| compound | space group | system | experiment | theory | result |
|---|---|---|---|---|---|
| T′-neodymium cuprate | - | (001)-plane biaxial strain: -1% | unstrained Nd2CuO4 (I4/mmm): volume 13.45 Å³/atom (20 K, diffraction) | MACE-MPA-0 (machine-learned potential) | volume per atom 13.8 A^3/atom |
| hafnium zirconium niobium oxide (Hf2ZrNbO8) | Amm2, no. 38 | +1.5% [100] uniaxial strain | - | DFT-PBEsol | lattice parameter along the a axis 3.613 Å; b 7.061 Å; lattice parameter c 10.19 Å; density 8.544 g/cm³; average nearest-neighbor distance ⟨dNN⟩ 2.059 Å; minimum first-shell coordination distance d_min of Zr 2.074 Å |
| Ti-Ru-Rh-Al compound Ti2Ru3RhAl2 | P4/mmm, no. 123 | - | - | PET-OMAD-S (machine-learned potential) | volume per atom 13.7 A^3/atom |
| S (sulfur) | P3221, no. 154 | P = 4.5 GPa | - | revPBE+D3 | average electron effective mass 0.79 m_e |